{"compound": "GaIn₃P₂Sb₂ on +0.8%-strained InAs (cation first)", "method": "VASP (LAK)", "remark": "positive if it keeps its carrier in the second material", "valence-band discontinuity ΔE_V [eV]": -0.442, "conduction band offset (CBO) [eV]": 0.207}
{"compound": "AuCa", "space_group": "Pm3̄m", "method": "DFT-PBE", "theoretical density [g/cm³]": 8.15, "E_hull (compound itself excluded from the hull) [meV per atom]": 30, "cohesive energy [eV/atom]": 3.26, "electronic density of states at the Fermi level N(E_F) [per eV per atom]": 0.73}
{"compound": "CoMoNi₂", "space_group": "I4/mmm", "method": "DFT-r2SCAN", "largest local moment [μB]": 1.29, "saturation magnetisation μ_0M_s [T]": 0.00, "absolute spin polarisation at the Fermi level [%]": 0.0, "min(E_non-FM) − E_FM [meV per magnetic atom]": -49}
{"compound": "aluminum-doped 4H-SiC with a doping concentration of 10^20.08 cm⁻³, grown at 1350 °C, an anion share of 1 and a hydrogen pressure of 10^−1 bar", "method": "VASP (PBEsol)", "remark": "hydrogen from H2 or its compound with the anion, whichever gives it the lower chemical potential", "decimal logarithm of the hole number density per cubic centimetre": 19.53, "acceptor ionization energy [eV]": 0.160, "log10 of the compensating charge density in e/cm³": 15.61, "solute supersaturation Δμ [eV]": 0.207}
{"compound": "H₃C–Si–Si–OH surface dimer under −2% strain", "method": "DFT-PBE", "destabilisation due to strain and steric congestion [eV per dimer]": 0.11, "ionization energy [eV]": 3.82}
{"compound": "Ag3VS4", "space_group": "I-42m", "method": "DFT-r2SCAN", "theoretical density [g/cm³]": 4.71, "E_hull (compound itself excluded from the hull) [meV per atom]": 11, "cohesive energy [eV/atom]": 3.62}
{"compound": "tetragonal As₂BaNi₂", "space_group": "I4/mmm", "method": "DFT-PBE", "average volume per atom [Å^3/atom]": 20.4}
{"compound": "Zr2CuSb3", "space_group": "P-4m2", "measured": "volume = 22.51 Å³/atom (diffraction)", "method": "r2SCAN+rVV10", "average volume per atom [Å^3/atom]": 21.9}
{"compound": "NaLi3SiO4", "space_group": "P1", "method": "DFT-r2SCAN", "formation energy from the elements [eV/atom]": -2.47}
{"compound": "CuO₄Re", "space_group": "Cmcm", "measured": "CuO4Re (phase not stated): density = 5.7 g/cm³", "method": "r2SCAN+rVV10", "theoretical density [g/cm³]": 6.65, "cohesive energy [eV/atom]": 5.35}
{"compound": "BC₃Y", "space_group": "Pmm2", "system": "spin polarization neglected", "method": "r2SCAN+rVV10", "formation energy from the elements [eV/atom]": -0.12}
{"compound": "BeCuSe₂Tl", "space_group": "Cmme", "method": "DFT-r2SCAN", "net magnetization [Bohr magnetons per atom]": 0.00}